Simulation summary

Calculations on a scandium-on-molybdenum substitution in 2H-MoTe$_2$ in P6$_3$/mmc (on 1 of 8 sublattice sites) with r2SCAN+rVV10 (remark: doubtful: the moment doesn't fit the electron count, so bands are partly filled on this k-mesh) yield a M$_{tot}$ per cell of 2.874 Bohr magnetons and a maximum site-projected spin moment of 0.750 Bohr magnetons.

Calculations on a scandium-on-calcium substitution in CaB$_2$S$_4$ in Cccm (on 1 of 6 sublattice sites) with r2SCAN meta-GGA yield an a-axis lattice constant of 5.166 Å, a b-axis lattice constant of 9.781 Å, a unit-cell parameter c of 9.810 Å, an average distance from the impurity site to the 8 nearest atoms of 2.870 Å and a ΔV/V (per-atom volumes) of -1.729 %.

With GW (G0W0@r2SCAN), we obtain for Al$_8$AsP$_3$Sb$_4$ in C2 a calculated energy band gap of 1.85 eV.

Calculations on La$_3$Au$_3$AlGa$_5$ in Cm with PET-OMat-S (machine-learned potential) yield a modulus of rigidity (Hill average) of 32.51 GPa, a Young's modulus (Voigt–Reuss–Hill average) of 84.31 GPa, a highest Gamma-point phonon wavenumber of the calculated cell of 274.3 1/cm, an enthalpy of mixing ΔH$_{mix}$ from the R$\bar{3}$m end members LaAuGa$_2$ and LaAuAl$_2$ of 0.059 meV atom⁻¹, a Poisson's ratio (Hill) of 0.297 and an aggregate compressional wave velocity V$_P$ of 3.630 km s⁻¹.

Calculations on Sc$_3$AgRh$_2$Ge$_3$ in Amm2 with r2SCAN+SOC yield a cell volume per atom of 17.0 Å^3/atom.

With r2SCAN+SOC, we obtain for an antimony-on-mercury substitution in CdHgZn$_2$Te$_4$ in P$\bar{4}$m2 (on 1 of 4 sublattice sites) (remark: doubtful: it includes the strain energy of another functional's geometry) an energy of substitution of 2.25 eV.

Calculations on BaBi2O6 in P-31m with DFT (PBEsol) (remark: without LO-TO splitting) yield a highest optical phonon frequency at Γ of 555 1/cm.

Calculations on a gallium-on-mercury substitution in Ag$_2$HgGeS$_3$Se in Cm (on 1 of 4 sublattice sites) with r2SCAN meta-GGA yield an a-axis lattice constant of 8.105 Å, a b-axis lattice constant of 7.853 Å, a unit-cell parameter c of 7.168 Å, an average distance from the impurity site to the 4 nearest atoms of 2.374 Å and a ΔV/V (per-atom volumes) of -0.894 %.

Calculations on the (0001) surface of Cu3Sn in P63/mmc (6.4 Å film) with r2SCAN meta-GGA yield a ⟨d$_{NN}$⟩ of 2.620 Å, a height difference between the highest and lowest nuclei in the film of 4.797 Å and a closest atom–atom distance of 2.574 Å.

With HSEsol, we obtain for Y$_3$Ga$_2$SnGe in Cm a calculated energy band gap of 0.00 eV.

With DFT (PBEsol), we obtain for a copper-on-silicon substitution in pyrite-type SiN$_2$ (on 1 of 8 sublattice sites) a M$_{tot}$ per cell of 1 Bohr magnetons and a maximum site-projected spin moment of 0.377 Bohr magnetons.

With r2SCAN meta-GGA, we obtain for Cu substituting for Zn (3-fold site) in Sr2PdZn5 in P21/m (1 in 20) an energy of substitution of 0.47 eV.

With HSE06 hybrid DFT, we obtain for the (010) surface of Na5Cl4Br in C2/m (8.0 Å film) a ⟨d$_{NN}$⟩ of 2.725 Å, a height difference between the highest and lowest nuclei in the film of 6.462 Å and a closest atom–atom distance of 2.696 Å.

Calculations on the neutral palladium vacancy (site 5 of 5) in WPd$_{12}$In$_3$ in P4/mmm (32-atom cell, μ$_i$ = μ$_i$(pure element)) with r2SCAN+rVV10 yield a formation energy E$_f$ of 1.31 eV.

With rVV10, we obtain for a sheet of InGa5Se2S4 in Cm (1 layer) a m$_e$* of 0.19 m_e.

Calculations on the (110) AuAgCuIn$_3$ surface in C2/m (thickness t = 4.7 Å) with DFT (PBEsol) yield an electron work function of 4.31 eV.

Calculations on Br substituting for Cl in SmBi2O4Cl in P4/mmm (1 in 4) with DFT (PBEsol) yield an a-axis lattice constant of 3.877 Å, a unit-cell parameter c of 8.974 Å, an average distance from the impurity site to the 20 nearest atoms of 3.573 Å and a ΔV/V (per-atom volumes) of 0.988 %.

Calculations on the (11$\bar{2}$0) TiMo$_2$SiC$_4$ surface in P3m1 (thickness t = 5.0 Å) with HSE06 hybrid DFT yield a calculated direct gap E$_g$,dir of 0.302 eV.

With PET-MAD-S 1.6 (machine-learned potential), we obtain for a neutral sulfur self-interstitial in Sc$_5$PS$_4$ in Immm (30-atom cell, μ$_i$ = μ$_i$(pure element)) a formation energy E$_f$ of 2.77 eV.

Calculations on the (010) ZrTi$_2$SiO$_8$ surface in Cmmm (thickness t = 9.7 Å) with DFT (PBEsol) yield a valence band maximum below the vacuum level of 6.78 eV.

Calculations on La12In3Al in P4/mmm with r2SCAN meta-GGA yield a DOS within ~0.4 eV of E$_F$ of 1.176 states/eV per atom.

With HISS, we obtain for the (110) Fe$_4$Rh$_5$Zn surface in P4/mmm (thickness t = 8.4 Å) an electron work function of 4.35 eV.

With r2SCAN meta-GGA, we obtain for the (11$\bar{2}$0) AuAg$_4$In surface in P3m1 (thickness t = 8.9 Å) (remark: doubtful) a DOS within ~0.2 eV of E$_F$ of 0.351 states/eV per atom.

Calculations on As substituting for Sn (10-fold site) in Pd2AgSn4 in R-3m (1 in 16) with r2SCAN meta-GGA yield a DOS within ~0.4 eV of E$_F$ of 0.368 states/eV per atom.

Calculations on the (010) Al$_3$PAs$_2$ surface in Imm2 (thickness t = 6.0 Å) with DFT (PBEsol) yield an EA of 5.17 eV.

With HSE06 hybrid DFT, we obtain for Hf3Zr2ScCoBi2 in Ama2 a calculated energy band gap of 0.00 eV.

With r2SCAN meta-GGA, we obtain for the (110) surface of rutile TiO2 in P42/mnm (6.5 Å film) a valence band maximum below the vacuum level of 7.85 eV. Experiment gives it an ionisation energy of 8 eV ((110) face).

With HSE06 hybrid DFT, we obtain for YB$_4$ in P4/mbm a calculated energy band gap of 0.00 eV. When it is measured, the band gap is 0 eV (tetragonal, a metal, no gap).

Calculations on Lu substituting for Pt in fluorite-type PtSn2 in Fm-3m (1 in 8) with MACE-MPA-0 (machine-learned potential) yield an energy of substitution of 1.60 eV.

With r2SCAN meta-GGA, we obtain for the (001) YWN$_3$ surface in C2/c (thickness t = 11.6 Å) a valence band maximum below the vacuum level of 5.75 eV.

Calculations on InAuZrTe$_3$ in P2$_1$/m with DFT (PBEsol) yield a compression modulus of 34 GPa.

With DFT (PBEsol), we obtain for L21 NbCo$_2$Al a DOS within ~0.4 eV of E$_F$ of 0.529 states/eV per atom, a spin polarization P close to the Fermi level of 12.17 %, a maximum site-projected spin moment of 0.994 Bohr magnetons, a magnetocrystalline anisotropy per atom (positive favours an easy axis over an easy plane) of 0.000 meV atom⁻¹, a volumetric magnetocrystalline anisotropy K$_{mc}$ (positive for easy axis, negative for easy plane) of 0.000 MJ/m³ and a local orbital moment on the most magnetic species of 0.034 Bohr magnetons. In the lab, it shows an ordered moment of 0.67 μB (for Co).